* monoclinic SrMgPtGa2 (C2, monoclinic): r2SCAN+D3(BJ)-ATM+SOC electronic DOS in a window of about ±0.4 eV centered on the Fermi energy 0.463 states/eV per atom
* D019 Fe3Ge (P6_3/mmc, hexagonal): PBEsol electronic DOS in a window of about ±0.4 eV centered on the Fermi energy 0.862 states/eV per atom, spin polarization near EF -22.10 %, maximum atom-resolved spin moment 2.109 μ_B [experiment: ordered moment = 2 μB (hexagonal kagome, Mn3Sn type, for Fe)]
* rhombohedral La2Ir3Ga (R-3m, rhombohedral): HSE06 electronic DOS in a window of about ±0.4 eV centered on the Fermi energy 0.390 states/eV per atom
* SnPb2CdS4 (P4/mmm): PBEsol electronic DOS in a window of about ±0.4 eV centered on the Fermi energy 0.136 states/eV per atom
* tetragonal CuMnTe2 (P-4m2, tetragonal), Cu_{i}^0 center, 32-atom simulation cell: optPBE-vdW electronic DOS in a window of about ±0.4 eV centered on the Fermi energy 0.403 states/eV per atom, spin polarization near EF 75.32 %, net μ_spin per cell 33 μ_B, maximum atom-resolved spin moment 3.934 μ_B
* monoclinic Sr3Ag11 (C2/m, monoclinic), La_{Sr} center (16-fold site), 1 out of 6: optPBE-vdW electronic DOS in a window of about ±0.4 eV centered on the Fermi energy 0.364 states/eV per atom
* KNa2Ga3Te6 (C2/m): WC electronic DOS in a window of about ±0.4 eV centered on the Fermi energy 0.355 states/eV per atom
* tetragonal ScCu4P2 (P4_2/mnm, tetragonal), Cu_{Sc}^0 center, 28-atom simulation cell: r2SCAN electronic DOS in a window of about ±0.4 eV centered on the Fermi energy 0.246 states/eV per atom
* tetragonal Sr2CuO2Cl2 (I4/mmm, tetragonal), Te_{Cl} center, 1 out of 10: r2SCAN (remark: doubtful) electronic DOS in a window of about ±0.4 eV centered on the Fermi energy 0.185 states/eV per atom
* tetragonal Pd4Zn2SnGe (P4/mmm, tetragonal): vdW-DF2 electronic DOS in a window of about ±0.4 eV centered on the Fermi energy 0.360 states/eV per atom
* tetragonal LaCu3Ga4 (P4/mmm, tetragonal), Ga_{Cu}^0 center (8-fold site), 32-atom simulation cell: HSE06 electronic DOS in a window of about ±0.4 eV centered on the Fermi energy 0.382 states/eV per atom
* tetragonal Ba2As (I4/mmm, tetragonal), P_{As} center, 1 out of 10: LDA electronic DOS in a window of about ±0.4 eV centered on the Fermi energy 0.614 states/eV per atom
* L12 NbRu3 (Pm-3m, cubic), Pb_{Nb} center, 1 out of 8: rev-vdW-DF2 electronic DOS in a window of about ±0.4 eV centered on the Fermi energy 1.161 states/eV per atom
* hexagonal Y3NiPtAg3 (P-62c, hexagonal): WC electronic DOS in a window of about ±0.4 eV centered on the Fermi energy 0.617 states/eV per atom
* orthorhombic Zr3IrN (Cmcm, orthorhombic), Zr_{Ir}^0 center, 30-atom simulation cell: HSE06 electronic DOS in a window of about ±0.4 eV centered on the Fermi energy 0.440 states/eV per atom
* hexagonal Mg3Ru3Ga2B (P-62m, hexagonal): HSE03 electronic DOS in a window of about ±0.4 eV centered on the Fermi energy 0.361 states/eV per atom